First-principles data

Formula  Symmetry  System  Theory  Remark  Calculated smallest direct gap [eV]  measured
Hf1 O4 Si1  #216  -1.2% uniaxial strain parallel to [111]  GW (G0W0@PBE)  -  7.102  -
Br3 Cl1 Mg2  -  atomically thin sheet  DFT (r2SCAN)  -  4.294  -
In1 Li1 O2  #194  -  PBE0  -  3.856  -
quartz-type BPO4  -  -  DFT (PBE)  -  7.137  -
Au2 Cl1 I5 Rb2  #8  under biaxial strain of -3% in the (100) plane, other dimensions fixed  DFT (PBEsol)  -  0.241  -
tetragonal BaTiO3  -  -  DFT (PBEsol)  -  2.338  smallest direct gap = 3.13 eV (tetragonal, single crystal, 298 K, from k^2 extrapolation, optical absorption edge)
CdZnW2O8  P2  -  DFT (PBEsol)  -  2.935  -
CO2  C2  -4.5% biaxial strain in the (001) plane  HSE06@PBE  -  10.31  -
Bi1 Li7 O6  #146  -  r2SCAN+SOC  -  2.812  -
Sc2O3  R-3c  at 2 GPa  DFT (PBEsol)  -  4.297  Sc2O3 (bixbyite, Ia-3) at ambient pressure: band gap = 6.3 eV
Cd5 S6 Zn1  #156  -  hybrid DFT (HSE06)  -  2.353  -
Ga1 In1 N2  #166  -  DFT (PBE)  -  0.529  In0.5Ga0.5N (alloy, wurtzite, P63mc): band gap = 1.75 eV (film, 295 K, optical absorption)
Mg6 O5 S1  #10  -  HSE06@PBE  -  3.208  -
PbFCl-type LaOCl  -  +3% (001) biaxial strain  GW (G0W0@PBE)  -  7.008  -
Ba2 O6 Sn1 Ti1  #123  under biaxial strain of +2% in the (110) plane, other dimensions fixed  DFT (PBEsol)  -  2.582  -
Pt1 S2  -  atomically thin sheet  DFT (PBEsol)  -  1.901  -
Ge1 Si1  #4  -  GFN1-xTB (tight binding)  -  0.294  -
Al1 As2 Ga2 Sb1  #8  -  DFT (PBE)  doubtful: the gap is so narrow that the bands may be crossed or inverted  0.120  -
wurtzite SiC  -  -2% (11-20) biaxial strain  HSE06@PBE  -  4.899  unstrained SiC (3C, F-43m): smallest direct gap = 5.8 eV (X5v-X1c critical point transition, assigned with band calculation, reflectivity)
In2GaAlSbAs3  Pmm2  +1% uniaxial strain along [010]  hybrid DFT (HSE06)  -  0.950  -
Si  #12  -  DFT (r2SCAN)  -  0.728  Si (Fd-3m): smallest direct gap = 3.4 eV (298 K, at Γ)
Nb1 O4 Sc1  #115  -  GW (G0W0@PBE)  -  3.220  Nb1 O4 Sc1 (P2/c): optical gap = 4.8 eV (from a fit with excitons, not a Tauc plot, at room temperature, by diffuse reflectance, on a powder)
Bi2 Pd2 Sr1 Zr1  #160  cell parameters taken from SrZrPd2Sb2  vdW-DF  doubtful: the gap is so narrow that the bands may be crossed or inverted  0.434  -
β-InGaO3  -  -1% uniaxial strain parallel to [010]  HSE06@PBE  -  3.485  unstrained InGaO3 (β-Ga2O3 type, C2/m): band gap = 3.3 eV (approximate)